Computed values

At the LDA level, NaVSeS (P-6m2) (on the lattice of NaNbSeS) shows a theoretical band gap Eg of 0.00 eV. At the PBE+SOC level, a sheet of SnSSe (remark: doubtful) shows a valence band maximum below the vacuum level of 6.15 eV. At the HSEsol level, 10H-ZnS (P63mc) (+2.4% uniaxial strain along [0001]) shows a theoretical direct band gap of 2.969 eV. When unstrained ZnS (zinc blende, F-43m) is measured, the band gap is 3.7 eV. According to r²SCAN, WMoN2 (P3m1, #156) (+3.6% uniaxial strain along [11-20]) has a DOS near EF (about ±0.2 eV) of 0.340 states/eV per atom. At the PBE+SOC level, titanium trialuminide (TiAl3) (I4/mmm, #139) (on the lattice of CuAl3) shows a DOS near EF (about ±0.2 eV) of 0.648 states/eV per atom and an avg. Fermi velocity vF of 3.354 10⁵ m/s. At the SevenNet-l3i5 (machine-learned potential) level, HfRe2 (P6_3/mmc, #194) (+1.5% biaxial strain in the (0001) plane) shows a min. optical phonon freq. at Γ (imag. as negative) of 58.21 cm^-1. According to GGA-PBEsol, Pb4SnSe5 (I4/mmm, #139) (+0.75% shear strain between [100] and [001]) has an energy difference ΔE with respect to the unstrained lattice of 0.081 meV/atom and a shearing stress of 0.123 GPa. At the SevenNet-0 (machine-learned potential) level, SrAl2HfO6 (I-42m) shows an atomic volume of 10.3 Å³/atom. According to HSE06@PBE, InGa3O6 (Cm, #8) has a theoretical band gap Eg of 3.29 eV. In the lab, (In0.25Ga0.75)2O3 (alloy) shows a band gap of 4.55 eV (PLD film). According to HSE06@PBE, MgZnO2 (P3m1, #156) has a theoretical band gap Eg of 3.60 eV. In experiments on Mg0.5Zn0.5O (alloy), the band gap is 4.5 eV (film, metastable solid solution). According to HSE06@PBE, Ag3SI (Pm-3m) has a theoretical band gap Eg of 1.56 eV. Experiment gives Ag3SI (Pm-3m) an optical gap of 1.11 eV (β, 298 K, annealed, photoacoustic spectroscopy). According to PBE+D4, gallium(III) arsenide (GaAs) (P6_3mc, #186) (on the lattice of InAs) has a theoretical band gap Eg of 0.00 eV. Experiment gives unstrained GaAs (phase not stated) a band gap of 1.4 eV (cesiated surface). At the GGA-PBE level, TaZrN2 (P3m1, #156) (at 4.5 GPa) shows an atomic volume of 13.9 Å³/atom. According to PET-OMAD-S (machine-learned potential), rock-salt AlSb (Fm-3m) has an atomic volume of 23.0 Å³/atom. In the lab, AlSb (F-43m) shows a volume of 28.86 Å³/atom (diffraction). According to GGA-PBE, SrCaRu2O6 (I-42m) (-3% uniaxial strain along [100]) has a magnetic moment per atom of 0.38 μB per atom. At the TPSS level, cubic zirconium mononitride (at 4 GPa) shows a DOS near EF (about ±0.2 eV) of 0.330 states/eV per atom and an avg. Fermi velocity vF of 10.27 10⁵ m/s. At the HSE level, O3-NaScO2 (+4.5% biaxial strain in the (0001) plane) (remark: doubtful: the step to a band edge, which was taken from another method's bands, may not hold here) shows a theoretical band gap Eg of 5.76 eV. At the PBE+D3(BJ) level, Sc2Se2Te (R3m, #160) shows a min. optical phonon freq. at Γ (imag. as negative) of 63.00 cm^-1. At the r²SCAN level, SrPb3 (Pm-3m) shows an atomic volume of 31.4 Å³/atom. Experiment gives SrPb3 (P4/mmm) a volume of 30.84 Å³/atom (diffraction). According to r²SCAN, MoReS2Te2 (Imm2, #44) (-1% biaxial strain in the (010) plane) has a first-shell Re bond distance (max.) of 2.353 Å and an out-of-plane strain ε⊥ for the (010) orientation of 0.876 %. At the LDA level, HgZnS2 (Cm, #8) (-1.5% uniaxial strain along [010]) shows a mh* (harmonic average over directions) of 0.230 m₀, an energy difference ΔE with respect to the unstrained lattice of 0.980 meV/atom and an applied uniaxial stress (σ > 0 for tension) of -0.938 GPa. According to LDA, SnPbSi6 (R3m, #160) has an atomic volume of 22.8 Å³/atom. At the PET-OMAD-S (machine-learned potential) level, strontium hydride chloride (SrHCl) (P4/nmm, #129) shows an atomic volume of 18.8 Å³/atom. Experimentally, it has a volume of 19.55 Å³/atom (diffraction). According to r²SCAN, TaNbS5 (Amm2, #38) (at 6 GPa) has a DOS near EF (about ±0.2 eV) of 0.512 states/eV per atom. At the r²SCAN level, NiAu2Sn (F-43m, #216) shows a DOS near EF (about ±0.2 eV) of 0.543 states/eV per atom and an avg. Fermi velocity vF of 6.506 10⁵ m/s. According to WC, ZrGe2N4 (R3m, #160) (+3% uniaxial strain along [0001]) (remark: doubtful) has a mh* (harmonic average over directions) of 0.328 m₀. According to r²SCAN, rock-salt lithium chloride (-1% biaxial strain in the (001) plane) has an atomic volume of 16.5 Å³/atom. Measurements on unstrained LiCl (Fm-3m) find a volume of 17.00 Å³/atom (diffraction). According to PBE0@PBE, KH2PO3S (Cm, #8) (+0.5% biaxial strain in the (010) plane) has a theoretical direct band gap of 6.802 eV. According to GW (G₀W₀@PBE), Mg2SSe (P3m1, #156) (+2% uniaxial strain along [0001]) has a theoretical direct band gap of 4.301 eV. At the LDA level, Ti3Mo3C2O4 (P-3m1, #164) (remark: doubtful: the average over energy may be far from the value at the Fermi level itself, and can even change the other way) shows a DOS near EF (about ±0.4 eV) of 0.548 states/eV per atom. At the MACE-MPA-0 (machine-learned potential) level, AgCuSn2 (P3m1) shows a bulk modulus B of 57 GPa. At the GGA-PBE level, NiAgCu2 (R3m, #160) shows an atomic volume of 13.2 Å³/atom.